Within PBE+U, GdNiCu8Ge2 in I41/amd is found to have a maximum spin magnetic moment on a single atom of 6.920 Bohr magnetons.

Within r²SCAN, Sr3NiRhO6 in R-3c is found to have a maximum spin magnetic moment on a single atom of 1.590 Bohr magnetons.

GeMnAlO4 in Pnma was studied in PBE+U, where its maximum spin magnetic moment on a single atom equals 4.560 Bohr magnetons.

Within HSE06, EuSrO2 in Pm is found to have a maximum spin magnetic moment on a single atom of 6.768 Bohr magnetons.

Within GGA-PBE, FeCo2B in Pnma is found to have a maximum spin magnetic moment on a single atom of 2.400 Bohr magnetons.

Li2Ni2SeO6 in C2/m was studied in PBE+U, where its maximum spin magnetic moment on a single atom equals 1.760 Bohr magnetons.

MnPBr in Pca2_1 (spins ferromagnetic) was studied in HSEsol, where its maximum spin magnetic moment on a single atom equals 1.383 Bohr magnetons.

GdAgOSe in I4_1md was studied in GGA-PBEsol, where its maximum spin magnetic moment on a single atom equals 6.754 Bohr magnetons.

Within r²SCAN, Cs3V3C2O12 in P-62m is found to have a maximum spin magnetic moment on a single atom of 0.870 Bohr magnetons.

Within WC, GdInN2 in R-3m (+3% biaxial strain in the (0001) plane) is found to have a maximum spin magnetic moment on a single atom of 6.900 Bohr magnetons.

Within PBE+U, VNi4ZnO8 in F-43m is found to have a maximum spin magnetic moment on a single atom of 1.700 Bohr magnetons.

maricite NaMnPO4 in Pnma (-1.5% biaxial strain in the (100) plane, other dimensions held) was studied in r2SCAN+rVV10 (remark: not the ground state), where its maximum spin magnetic moment on a single atom equals 4.171 Bohr magnetons.

A 2D sheet of MnCl3 was studied in LDA, where its maximum spin magnetic moment on a single atom equals 4.070 Bohr magnetons.

Within PBE+U, NaCoHf2F11 in C2/m is found to have a maximum spin magnetic moment on a single atom of 2.820 Bohr magnetons.

Ni4MnVO8 in Imm2 was studied in r²SCAN, where its maximum spin magnetic moment on a single atom equals 3.750 Bohr magnetons.

Within revPBE+U, monoclinic NaMnO2 (remark: not the ground state) is found to have a maximum spin magnetic moment on a single atom of 3.656 Bohr magnetons. As measured, it has an ordered moment of 2.92 μB (for Mn, neutron powder diffraction).

Within r²SCAN, FeTl2F8 in P2_1/c is found to have a maximum spin magnetic moment on a single atom of 4.230 Bohr magnetons.

Within GGA-PBEsol, Na3Fe3PtO8 in R-3m (on the lattice of Na3Fe3NiO8) is found to have a maximum spin magnetic moment on a single atom of 0.970 Bohr magnetons.

Within GGA-PBEsol, Ca2TiVO6 in P4/mmm (at 3 GPa) (remark: doubtful) is found to have a maximum spin magnetic moment on a single atom of 0.306 Bohr magnetons.

Co2Ag2AlAs in P3m1 (+1.5% uniaxial strain along [0001]) was studied in optB86b-vdW (remark: doubtful), where its maximum spin magnetic moment on a single atom equals 0.000 Bohr magnetons.

CaFeCoO4 in Pmmn was studied in r²SCAN, where its maximum spin magnetic moment on a single atom equals 4.080 Bohr magnetons.

Within vdW-DF-cx+U, VCl2 in C2/m is found to have a maximum spin magnetic moment on a single atom of 2.684 Bohr magnetons.

FeCo3Si2O8 in Imma was studied in r²SCAN, where its maximum spin magnetic moment on a single atom equals 3.670 Bohr magnetons.

Fe2SbTe in P-6m2 (+0.8% uniaxial strain along [0001]) was studied in HSE06, where its maximum spin magnetic moment on a single atom equals 2.527 Bohr magnetons.